Simulation summary

When Sr2SbNbO6 [P4/mmm] is calculated with DFT (LDA), the density of states within about 0.2 eV of the Fermi energy is 0.189 states/eV per atom.
When GeCN2O [P21] (+2.25% shear strain between [100] and [010]) is calculated with DFT (LDA), the calculated band gap is 3.8 eV.
When TaAgO3 [R-3c] (+0.75% uniaxial strain along [0001]) is calculated with PET-MAD-S 1.6 (machine-learned potential), the mean atomic volume is 12 Å^3/atom. In experiments on unstrained TaAgO3 (R3c), the volume is 12.10 Å³/atom (diffraction).
We ran PBE+D3 on HgCd3S3Se [Pm] (+3% uniaxial strain along [001]) and found that its mean atomic volume is 26 Å^3/atom.
When GaMoAs [I4mm] (-0.8% biaxial strain in the (110) plane) is calculated with DFT (PBEsol), the calculated band gap is 0.0 eV.
We ran DFT (PBEsol) on Zn2MgO3 [Cmc21] (-3% uniaxial strain along [010], other dimensions held) and found that its elastic strain energy is 6.929 meV atom⁻¹ and its longitudinal stress in uniaxial tension (+) or compression (−) is -5.951 GPa.
We ran GW (G₀W₀@PBE) on Ge5Si3 [P3m1] and found that its calculated minimum direct band gap is 0.870 eV.
When Sn5In [F222] (-1% biaxial strain in the (001) plane) is calculated with DFT (PBE), the density of states within about 0.2 eV of the Fermi energy is 0.508 states/eV per atom, the elastic strain energy is 1.476 meV atom⁻¹ and the mean in-plane stress σ∥ (positive = tensile) is -0.824 GPa.
We ran B3LYP on NbBa2ScO6 [P4/mmm] (+1.6% biaxial strain in the (001) plane) and found that its calculated band gap is 2.0 eV.
We ran DFT (r2SCAN) on ordered InP0.4Sb0.6 [Imm2] (+2% uniaxial strain along [010]) and found that its mean atomic volume is 31 Å^3/atom.
When Ti2HfBa3O9 [P4mm] is calculated with DFT (PBEsol), the E_f is -3.2 eV per atom.
We ran DFT (PBEsol) on Pb4CI4 [I4/mmm] and found that its E_f is 0.0 eV per atom.
We ran PET-MAD-S 1.6 (machine-learned potential) on V2O3 [R-3m] (-0.8% biaxial strain in the (0001) plane) and found that its mean atomic volume is 18 Å^3/atom. Experimentally, unstrained V2O3 (R-3c) has a volume of 9.91 Å³/atom (diffraction).
We ran PBE+U on Sr3Cr2InO8 [Pmm2] and found that its E_f is -2.6 eV per atom.
When ordered Ta0.5Nb0.5O2 [P21/c] is calculated with SevenNet-0 (machine-learned potential), the mean atomic volume is 12 Å^3/atom.
When Au3Se2 [P-421m] is calculated with DFT (PBEsol), the mean atomic volume is 22 Å^3/atom.
When rock-salt BaSe [Fm-3m] (at 0.5 GPa) is calculated with DFT (PBE), the mean atomic volume is 37 Å^3/atom. Experimentally, BaSe (Fm-3m) at ambient pressure has a volume of 35.94 Å³/atom (diffraction).
We ran DFT (PBEsol) on AlSi2NbO8 [I-4m2] and found that its mean atomic volume is 10 Å^3/atom.
When stannite SnHgCu2Se4 is calculated with mBJ (remark: doubtful: the gap is so narrow that the bands may be crossed or inverted), the calculated minimum direct band gap is 0.017 eV. Experimentally, it has a band gap of 0.17 eV (tetragonal).
We ran SevenNet-0 (machine-learned potential) on Al3SbAs2 [P3m1] (on the lattice of Ga3SbAs2) and found that its elastic stiffness constant C44 is 21.88 GPa, its VRH Poisson's ratio is 0.314, its longitudinal wave velocity of the polycrystalline aggregate is 4.846 km s⁻¹, its transverse elastic wave velocity in the polycrystal is 2.523 km s⁻¹ and its Debye temperature ΘD from the average sound velocity is 284.9 K.
When Co3IrSi4 [R3] (+3% shear strain between [0001] and [1-100]) is calculated with MACE-MPA-0 (machine-learned potential), the elastic strain energy is 3.785 meV atom⁻¹ and the tangential stress is 3.539 GPa.
We ran DFT (PBE) on SnZrCa2O6 [P4/mmm] and found that its CBM effective mass is 0.30 m_0.
We ran DFT (PBEsol) on Sn2SiGeO8 [Cmmm] (at 4 GPa) and found that its maximum first-shell bond length around silicon is 1.839 Å and its ΔV/V is -1.700 %.
We ran MACE-MPA-0 (machine-learned potential) on AgLaSTe [P21/c] (+0.8% biaxial strain in the (010) plane) and found that its mean atomic volume is 26 Å^3/atom.